DFT results

Within LAK, rock-salt scandium nitride is found to have a V/N of 11.7 Å³ per atom. In the lab, ScN (Fm-3m) shows a volume of 11.46 Å³/atom (diffraction).
Within DFT (PBE), WGeSi [Amm2] (-1% uniaxial strain along [010]) is found to have a V/N of 14.5 Å³ per atom.
MnFeNi6 [P4/mmm] was studied in PET-OMat-S (machine-learned potential), where its V/N equals 11.1 Å³ per atom.
Within r2SCAN+D3(BJ), Bi4SeTe5 [Cm] (at 4 GPa) is found to have a DOS within ~0.2 eV of EF of 0.035 states/eV per atom.
Within DFT (PBEsol), tantalum pentoxide [Cmmm] (at a pressure of 7.5 GPa) is found to have a V/N of 13.4 Å³ per atom. Experiment gives Ta2O5 (Pmmm) at ambient pressure a volume of 12.73 Å³/atom (diffraction).
Within DFT (LDA), MoSTe [R3m] (at a pressure of 1 GPa) (remark: without LO-TO splitting) is found to have a maximum zone-center phonon frequency (no LO-TO splitting) of 426 cm⁻¹.
Within r2SCAN+rVV10, δ1-molybdenum mononitride is found to have a DOS within ~0.2 eV of EF of 0.516 states/eV per atom and an average Fermi velocity of 6.599 10⁵ m/s.
β-molybdenum disilicide [P6222] (+2.4% strain along [1-100], no Poisson relaxation) was studied in DFT (PBEsol), where its energy difference ΔE with respect to the unstrained lattice equals 9.375 meV atom⁻¹ and its σ (uniaxial, tension positive) equals 9.296 GPa.
antifluorite lithium telluride [Fm-3m] (at a pressure of 2 GPa) was studied in DFT (PBEsol), where its ε(0) equals 7.7.
YAl2N3 [P-3m1] was studied in PET-OMat-S (machine-learned potential), where its V/N equals 10.5 Å³ per atom.
Within PBE+U, ZnCrFeO4 spinel [Imma] is found to have a V/N of 11.0 Å³ per atom.
Ti4AlN3 [P63/mmc] (under uniaxial strain of +1.5% in the [0001] direction) was studied in GFN1-xTB (tight binding), where its energy difference ΔE with respect to the unstrained lattice equals 1.521 meV atom⁻¹ and its σ (uniaxial, tension positive) equals 3.159 GPa.
Ag3AsS3 [R3c] (-2.4% biaxial strain in the (0001) plane) was studied in DFT (r2SCAN), where its V/N equals 21.6 Å³ per atom. Experiment gives unstrained Ag3AsS3 (R3c) a volume of 20.83 Å³/atom (35 K, diffraction).
aluminum chloride [C2/m] ((001) in-plane biaxial strain of -2.25%) was studied in mBJ, where its calculated Eg^dir equals 6.475 eV.
Ag2Pb [Fm-3m] was studied in r2SCAN+D3(BJ), where its DOS within ~0.2 eV of EF equals 0.393 states/eV per atom and its average Fermi velocity equals 10.59 10⁵ m/s.
Sn3GeO8 [C2/m] (+3% biaxial strain in the (001) plane) was studied in DFT (PBEsol), where its directionally averaged hole effective mass (harmonic mean) equals 2.706 m₀, its energy difference ΔE with respect to the unstrained lattice equals 16.61 meV atom⁻¹ and its average in-plane stress (tensile positive) equals 7.848 GPa.
Within DFT (PBE), a sheet of HfSTe (remark: doubtful) is found to have a DOS within ~0.2 eV of EF of 0.179 states/eV per atom.
rutile titanium dioxide [P42/mnm] ((100) in-plane biaxial strain of -1.2%) was studied in LDA+U, where its calculated Eg^dir equals 2.102 eV. Experiment gives unstrained TiO2 (rutile, P42/mnm) a smallest direct gap of 3.2 eV.
Within MACE-MPA-0 (machine-learned potential), ordered Sn0.125Si0.875C [P3m1] is found to have a bulk modulus B0 of 204 GPa.
Li4In2GaAs [R-3m] (-0.8% uniaxial strain along [11-20]) was studied in DFT (PBEsol), where its DOS within ~0.2 eV of EF equals 0.292 states/eV per atom, its energy difference ΔE with respect to the unstrained lattice equals 0.153 meV atom⁻¹ and its σ (uniaxial, tension positive) equals -0.241 GPa.
Li2NbBiO6 [R-3] (-1.5% uniaxial strain along [0001]) was studied in DFT (PBEsol), where its calculated electronic band gap equals 1.50 eV.
lithium chromium oxide [C2/m] was studied in DFT (PBEsol), where its cell length a equals 4.853 Å, its cell parameter along the b axis equals 2.905 Å, its c-axis lattice parameter equals 5.078 Å, its mass density equals 4.455 g/cm3, its average nearest-neighbor distance ⟨dNN⟩ equals 2.002 Å and its angle between the a and c axes of the conventional cell equals 108.8 °.
ordered W0.5Mo0.5O3 [P4212] was studied in SevenNet-0 (machine-learned potential), where its V/N equals 14.3 Å³ per atom.
LiCuV2O6 [C2/c] was studied in PBE+U, where its largest single-site spin moment (m_max) equals 0.000 μB.